Calculated properties

compound; symmetry; theory; result; experimental value
Al3InS6; R3; MACE-MPA-0 (machine-learned potential); "shear modulus (VRH average) 38.28 GPa; Young's modulus E in the Hill approximation 100.7 GPa; highest Gamma-point phonon wavenumber of the calculated cell 352.2 cm-1; E_mix (ref. Al2S3 and In2S3, both R-3c) 19.50 meV atom⁻¹; polycrystalline Poisson's ratio ν (Hill average) 0.315; longitudinal acoustic velocity (polycrystalline average) 6.415 km/s"; -
ordered Na1.75Li0.25Se; No. 215; MACE-MPA-0 (machine-learned potential); "shear modulus (VRH average) 15.66 GPa; Young's modulus E in the Hill approximation 39.63 GPa; highest Gamma-point phonon wavenumber of the calculated cell 233.2 cm-1; E_mix (ref. Li2Se and Na2Se, both Fm-3m) 18.01 meV atom⁻¹; polycrystalline Poisson's ratio ν (Hill average) 0.266; longitudinal acoustic velocity (polycrystalline average) 4.353 km/s"; -
BaPbSn2S4; C2/m; PET-OMat-S (machine-learned potential); "shear modulus (VRH average) 23.27 GPa; Young's modulus E in the Hill approximation 57.77 GPa; polycrystalline Poisson's ratio ν (Hill average) 0.241; longitudinal acoustic velocity (polycrystalline average) 3.605 km/s; transverse wave speed c_T in a polycrystalline solid 2.106 km/s; Debye characteristic temperature from elastic data 228.7 K"; -
W14TaMo; No. 121; PET-OMat-S (machine-learned potential); "shear modulus (VRH average) 124.6 GPa; Young's modulus E in the Hill approximation 324.8 GPa; highest Gamma-point phonon wavenumber of the calculated cell 262.6 cm-1; E_mix (ref. W7Mo and W7Ta, both P-4m2) -1.575 meV atom⁻¹; polycrystalline Poisson's ratio ν (Hill average) 0.304"; -
Sc5AlN6; No. 12; PET-OMAD-S (machine-learned potential); "shear modulus (VRH average) 159.8 GPa; Young's modulus E in the Hill approximation 380.6 GPa"; -
ScInAl2O6; No. 146; MACE-MPA-0 (machine-learned potential); "shear modulus (VRH average) 96.72 GPa; Young's modulus E in the Hill approximation 243.8 GPa; highest Gamma-point phonon wavenumber of the calculated cell 668.7 cm-1; E_mix (ref. ScAlO3 and InAlO3, both R3c) 7.011 meV atom⁻¹; polycrystalline Poisson's ratio ν (Hill average) 0.261; longitudinal acoustic velocity (polycrystalline average) 7.734 km/s"; -
Cu3Ni; No. 221; EAM (force field); "shear modulus (VRH average) 56.13 GPa; Young's modulus E in the Hill approximation 149.5 GPa; mixing enthalpy (reference states: Cu and Ni, both in space group Fm-3m) 18.74 meV atom⁻¹; polycrystalline Poisson's ratio ν (Hill average) 0.332; longitudinal acoustic velocity (polycrystalline average) 5.032 km/s; transverse wave speed c_T in a polycrystalline solid 2.526 km/s"; -
ordered Ba0.5Ca0.5SnO3; No. 225; r2SCAN+D3(BJ); "shear modulus (VRH average) 103.3 GPa; Young's modulus E in the Hill approximation 258.5 GPa; polycrystalline Poisson's ratio ν (Hill average) 0.251; longitudinal acoustic velocity (polycrystalline average) 7.022 km/s; transverse wave speed c_T in a polycrystalline solid 4.048 km/s; Debye characteristic temperature from elastic data 562.6 K"; -
ordered LaIn4.5Ga1.5; No. 8; PET-OMat-S (machine-learned potential); "shear modulus (VRH average) 21.60 GPa; Young's modulus E in the Hill approximation 56.17 GPa; highest Gamma-point phonon wavenumber of the calculated cell 196.8 cm-1; E_mix (ref. LaIn6 and LaGa6, both P4/nbm) 14.37 meV atom⁻¹; polycrystalline Poisson's ratio ν (Hill average) 0.300; longitudinal acoustic velocity (polycrystalline average) 3.315 km/s"; -
TaW3GeSi7; No. 8; SevenNet-l3i5 (machine-learned potential); "shear modulus (VRH average) 92.35 GPa; Young's modulus E in the Hill approximation 244.3 GPa; polycrystalline Poisson's ratio ν (Hill average) 0.323"; -
HfTa2NbC4; No. 12; PET-OMat-S (machine-learned potential); "shear modulus (VRH average) 181.7 GPa; Young's modulus E in the Hill approximation 449.4 GPa; polycrystalline Poisson's ratio ν (Hill average) 0.237; longitudinal acoustic velocity (polycrystalline average) 6.563 km/s; transverse wave speed c_T in a polycrystalline solid 3.855 km/s; Debye characteristic temperature from elastic data 562.5 K"; -
yttrium niobate (YNbO4); No. 13; MACE-MPA-0+D3(BJ) (machine-learned potential); "shear modulus (VRH average) 62.78 GPa; Young's modulus E in the Hill approximation 165.4 GPa; polycrystalline Poisson's ratio ν (Hill average) 0.318; longitudinal acoustic velocity (polycrystalline average) 6.560 km/s; transverse wave speed c_T in a polycrystalline solid 3.392 km/s; Debye characteristic temperature from elastic data 487.6 K"; -
ordered BiSbSe0.5Te2.5; No. 6; DFT-LDA; "shear modulus (VRH average) 24.54 GPa; Young's modulus E in the Hill approximation 60.97 GPa; polycrystalline Poisson's ratio ν (Hill average) 0.242"; -
LiNiCdIn; F-43m; PET-OMat-S (machine-learned potential); "shear modulus (VRH average) 36.55 GPa; Young's modulus E in the Hill approximation 93.88 GPa; c11 97.58 GPa; c12 60.10 GPa; c44 57.02 GPa; polycrystalline Poisson's ratio ν (Hill average) 0.284"; -
Al3Co; No. 221; MEAM (force field); "shear modulus (VRH average) 59.76 GPa; Young's modulus E in the Hill approximation 153.3 GPa; highest Gamma-point phonon wavenumber of the calculated cell 400.0 cm-1; mixing enthalpy (reference states: Al and Co, both in space group Fm-3m) -282.1 meV atom⁻¹; polycrystalline Poisson's ratio ν (Hill average) 0.282; longitudinal acoustic velocity (polycrystalline average) 6.845 km/s"; -
Al4GaB7N12; No. 156; PET-OMat-S (machine-learned potential); "shear modulus (VRH average) 163.8 GPa; Young's modulus E in the Hill approximation 405.0 GPa; c11 464.0 GPa; c12 170.1 GPa; c13 91.52 GPa; c33 679.5 GPa"; -
ordered InP0.4As0.6; No. 160; PET-MAD-S 1.6+D3(BJ) (machine-learned potential); "shear modulus (VRH average) 25.90 GPa; Young's modulus E in the Hill approximation 68.12 GPa; c11 102.2 GPa; c12 43.87 GPa; c13 37.55 GPa; c33 110.5 GPa"; -
SrEuGe4; No. 119; PET-OMat-S (machine-learned potential); "shear modulus (VRH average) 10.34 GPa; Young's modulus E in the Hill approximation 28.74 GPa; c11 49.42 GPa; c12 40.79 GPa; c13 36.21 GPa; c33 70.34 GPa"; -
SnGe2N4; No. 11; GGA-PBEsol; "shear modulus (VRH average) 55.80 GPa; Young's modulus E in the Hill approximation 150.0 GPa; polycrystalline Poisson's ratio ν (Hill average) 0.344; estimated Vickers hardness (empirical correlation) 8.426 GPa; longitudinal acoustic velocity (polycrystalline average) 6.513 km/s"; -
luzonite-type In0.25Ga0.75P; No. 215; GFN1-xTB (tight binding); "shear modulus (VRH average) 35.15 GPa; Young's modulus E in the Hill approximation 90.74 GPa; E_mix (ref. InP and GaP, both F-43m) -97.54 meV atom⁻¹; polycrystalline Poisson's ratio ν (Hill average) 0.291; estimated Vickers hardness (empirical correlation) 5.308 GPa; longitudinal acoustic velocity (polycrystalline average) 5.446 km/s"; -
rock-salt HfN; Fm-3m; PET-OMat-S (machine-learned potential); "shear modulus (VRH average) 135.2 GPa; Young's modulus E in the Hill approximation 344.7 GPa; c11 522.2 GPa; c12 120.9 GPa; c44 103.4 GPa; polycrystalline Poisson's ratio ν (Hill average) 0.274"; shear modulus = 174 GPa (rock salt), Young's modulus = 411 GPa (rock salt), C11 = 679 GPa (295 K, neutron scattering), C12 = 119 GPa (rock salt), C44 = 150 GPa (295 K, neutron scattering), Poisson's ratio = 0.25 (cubic)
kesterite copper zinc germanium selenide; -; DFT-LDA; "shear modulus (VRH average) 32.01 GPa; Young's modulus E in the Hill approximation 84.34 GPa; c11 103.9 GPa; c12 63.73 GPa; c13 63.69 GPa"; -
Fe3Cu3Al2; No. 166; SevenNet-0 (machine-learned potential); "shear modulus (VRH average) 30.36 GPa; Young's modulus E in the Hill approximation 84.66 GPa; c11 224.2 GPa; c12 96.03 GPa; c13 70.80 GPa; c33 275.2 GPa"; -
Pb4Ga2NbVO12; No. 139; PET-OMat-S (machine-learned potential); "shear modulus (VRH average) 74.47 GPa; Young's modulus E in the Hill approximation 192.1 GPa; highest Gamma-point phonon wavenumber of the calculated cell 869.7 cm-1"; -
zinc-blende cadmium selenide; -; PBE+D3(BJ); "shear modulus (VRH average) 13.99 GPa; Young's modulus E in the Hill approximation 38.34 GPa; c11 59.39 GPa; c12 43.92 GPa; c44 20.80 GPa; polycrystalline Poisson's ratio ν (Hill average) 0.370"; "CdSe (F-43m): Young's modulus = 53 GPa (film, on GaSb (211)B substrate, nanoindentation); CdSe (P63mc): shear modulus = 15.29 GPa (polycrystal, 295 K, from pulse-echo speeds of sound), Poisson's ratio = 0.37"
ordered CdS0.5Se0.5; No. 31; GGA-PBEsol; "shear modulus (VRH average) 16.44 GPa; Young's modulus E in the Hill approximation 45.00 GPa; polycrystalline Poisson's ratio ν (Hill average) 0.368; longitudinal acoustic velocity (polycrystalline average) 3.868 km/s; transverse wave speed c_T in a polycrystalline solid 1.766 km/s; Debye characteristic temperature from elastic data 198.9 K"; -
Ni4FePt3; No. 139; MACE-MPA-0 (machine-learned potential); "shear modulus (VRH average) 89.37 GPa; Young's modulus E in the Hill approximation 236.6 GPa; highest Gamma-point phonon wavenumber of the calculated cell 247.8 cm-1; E_mix (ref. NiFe and NiPt, both P4/mmm) -30.73 meV atom⁻¹; polycrystalline Poisson's ratio ν (Hill average) 0.324; longitudinal acoustic velocity (polycrystalline average) 4.968 km/s"; -
ordered In0.5Ga0.25Al0.25As0.75P0.25; No. 8; PET-OMAD-S (machine-learned potential); "shear modulus (VRH average) 30.34 GPa; Young's modulus E in the Hill approximation 78.18 GPa; E_mix (ref. In2GaAlAs4 and In2GaAlP4, both Cm) 5.041 meV atom⁻¹; polycrystalline Poisson's ratio ν (Hill average) 0.289; estimated Vickers hardness (empirical correlation) 4.581 GPa; longitudinal acoustic velocity (polycrystalline average) 4.568 km/s"; -
RuCoAl; I4mm; MACE-MPA-0 (machine-learned potential); "shear modulus (VRH average) 79.49 GPa; Young's modulus E in the Hill approximation 203.3 GPa; c11 238.7 GPa; c12 80.30 GPa; c13 138.9 GPa; c33 188.2 GPa"; -
SnSi3; Cm; PET-OMat-S (machine-learned potential); "shear modulus (VRH average) 40.79 GPa; Young's modulus E in the Hill approximation 101.7 GPa; polycrystalline Poisson's ratio ν (Hill average) 0.246; longitudinal acoustic velocity (polycrystalline average) 5.864 km/s; transverse wave speed c_T in a polycrystalline solid 3.403 km/s; Debye characteristic temperature from elastic data 390.2 K"; -
Ga2AlInO6; R3; SevenNet-0 (machine-learned potential); "shear modulus (VRH average) 75.95 GPa; Young's modulus E in the Hill approximation 200.4 GPa; highest Gamma-point phonon wavenumber of the calculated cell 645.0 cm-1; E_mix (ref. GaAlO3 and GaInO3, both R-3) 28.77 meV atom⁻¹; polycrystalline Poisson's ratio ν (Hill average) 0.319; longitudinal acoustic velocity (polycrystalline average) 6.892 km/s"; -
CoNiCuPd; No. 25; SevenNet-l3i5 (machine-learned potential); "shear modulus (VRH average) 59.69 GPa; Young's modulus E in the Hill approximation 161.3 GPa; highest Gamma-point phonon wavenumber of the calculated cell 278.8 cm-1; polycrystalline Poisson's ratio ν (Hill average) 0.351; longitudinal acoustic velocity (polycrystalline average) 5.167 km/s; transverse wave speed c_T in a polycrystalline solid 2.474 km/s"; -